## GaAlAsSb [R3m]
DFT (PBE) results
bulk modulus: 52 GPa

## rhombohedral AgFeC₂O₆ [R3̄]
revPBE results
remark: not the ground state; doubtful
average electron effective mass: 1.73 m0

## hcp copper
DFT (PBE) results
average volume per atom: 11.9 Å³/atom
measured: Cu (Fm-3m): volume 11.60 Å³/atom (diffraction)

## rhombohedral La₂Au₄GaSb [R3̄m]
PW91 results
remark: doubtful: it includes the strain energy of another functional's geometry
heat of formation: -0.64 eV/atom

## hexagonal LaAgO₂ [P6̄m2], -4.5% biaxial strain in the (0001) plane
PET-OMat-S (machine-learned potential) results
E_strain: 35.15 meV atom⁻¹
⟨σ_∥⟩ (tension positive): -7.740 GPa

## tetragonal SnSi₄C₅ [I4̄m2], -1.5% biaxial strain in the (100) plane
DFT (PBE) results
c: 22.35 Å
D_calc: 4.297 g/cm3
mean nearest-neighbour (NN) spacing: 1.914 Å
shortest Sn–neighbor distance in the first coordination shell: 2.115 Å
longest Sn–neighbour distance in the first coordination sphere: 2.120 Å
relative change in the (100) interplanar spacing: 0.549 %

## TaSiCSn [P3m1]
DFT (r2SCAN) results
D_calc: 8.319 g/cm3
mean nearest-neighbour (NN) spacing: 2.185 Å
cell parameter a: 3.196 Å
c: 23.00 Å
mean Ta-site bond distance (CN = 4): 2.781 Å

## orthorhombic FeTaS₄ [Cmmm], +0.5% biaxial strain in the (001) plane
DFT (PBE) results
average volume per atom: 18.4 Å³/atom

## trigonal Ga₂AlAs₃ [P3m1], -1.5% biaxial strain in the (0001) plane
DFT (PBEsol) results
cell parameter a: 3.963 Å
c: 9.924 Å
D_calc: 4.812 g/cm3
mean nearest-neighbour (NN) spacing: 2.440 Å
shortest Al–neighbor distance in the first coordination shell: 2.437 Å
longest Al–neighbour distance in the first coordination sphere: 2.460 Å

## monoclinic Nb₂CoInS₂ [Pm], +3% biaxial strain in the (001) plane
DFT (PBE) results
cell parameter a: 5.415 Å
b lattice parameter: 3.387 Å
c: 6.138 Å
D_calc: 6.913 g/cm3
mean nearest-neighbour (NN) spacing: 2.376 Å
shortest In–neighbor distance in the first coordination shell: 2.572 Å

## trigonal W₂Nb₂SSe₇ [P3m1]
r2SCAN+D3(BJ) results
D_calc: 7.537 g/cm3
mean nearest-neighbour (NN) spacing: 2.542 Å
cell parameter a: 3.357 Å
c: 25.70 Å
mean Nb-site bond distance (CN = 6): 2.575 Å

## gallium arsenide, +3% biaxial strain in the (001) plane
DFT (r2SCAN) results
theoretical energy gap: 0.45 eV
measured: unstrained GaAs (F-43m): band gap 1.42 eV (300 K, bulk)

## orthorhombic WMo₃S₈ [Imm2], -2.25% biaxial strain in the (010) plane
PBE+D3(BJ) results
longest W–neighbour distance in the first coordination sphere: 2.391 Å
relative change in the (010) interplanar spacing: 0.770 %

## 1T-platinum diselenide, -1% uniaxial strain along [0001]
DFT-LDA results
N(E) within ~0.2 eV of E_F: 0.247 states/eV per atom
⟨v_F⟩: 5.034 10⁵ m/s
E_strain: 0.419 meV atom⁻¹
uniaxial stress (tension positive): -0.574 GPa

## rhombohedral In₃ScO₆ [R3]
DFT (PBEsol) results
average volume per atom: 12.4 Å³/atom

## tetragonal Hf₂GeSiO₈ [I4̄], -3% biaxial strain in the (110) plane
DFT (PBE) results
⟨σ_∥⟩ (tension positive): -11.25 GPa

## Mg4GeSnO8 [P2/m], on the lattice of Mg4HfSnO8
DFT (r2SCAN) results
average electron effective mass: 0.31 m0

## monoclinic Sn₂GeSi₃N₈ [Pm], +2.4% biaxial strain in the (001) plane
DFT (PBEsol) results
average volume per atom: 12.9 Å³/atom

## trigonal calcium nitride hydride [P3̄m1], -3% uniaxial strain along [0001], other dimensions held
DFT (PBE) results
ε_∞ (isotropic average): 5.617

## cubic KHgCl₃ [Pm3̄m]
SevenNet-l3i5 (machine-learned potential) results
heat of formation: -1.14 eV/atom
measured: KHgCl3 (phase not stated): formation enthalpy -671.1 kJ/mol

## trigonal La₂ScGa₉ [P3̄m1]
PET-OMAD-S (machine-learned potential) results
remark: without LO-TO splitting
maximum zone-center phonon frequency (no LO-TO splitting): 238 1/cm

## tetragonal BaCaPd₄As₄ [I4/mmm]
DFT (PBEsol) results
average volume per atom: 19.9 Å³/atom

## monoclinic ZrSi₃O₈ [C2]
DFT (PBEsol) results
average electron effective mass: 0.66 m0

## monoclinic Y₄BiAsO₄ [C2/m]
DFT (PBEsol) results
cell parameter a: 13.48 Å
b lattice parameter: 3.810 Å
c: 7.542 Å
D_calc: 6.262 g/cm3
mean nearest-neighbour (NN) spacing: 2.428 Å
lattice parameter β (conventional cell): 105.6 deg